Simulation summary

## rhombohedral gallium(II) sulfide (space group R3m, no. 160)
SOGGA results
remark: doubtful: it includes the strain energy of another functional's geometry
formation energy: -0.6 eV per atom
lab value: GaS (P63/mmc): formation enthalpy = -210 kJ/mol, or -1.088 eV/atom (298 K)

## tetragonal Ag4 In1 (space group I4/m, no. 87)
SG4 results
formation energy: -0.1 eV per atom

## hexagonal In3 Rh1 Sc3 Si2 (space group P-62m, no. 189)
PET-OMAD-S (machine-learned potential) results
formation energy: -0.6 eV per atom

## triclinic As2 Hg3 I2 (space group P-1, no. 2)
HSE06+D3(BJ) results
formation energy: -0.2 eV per atom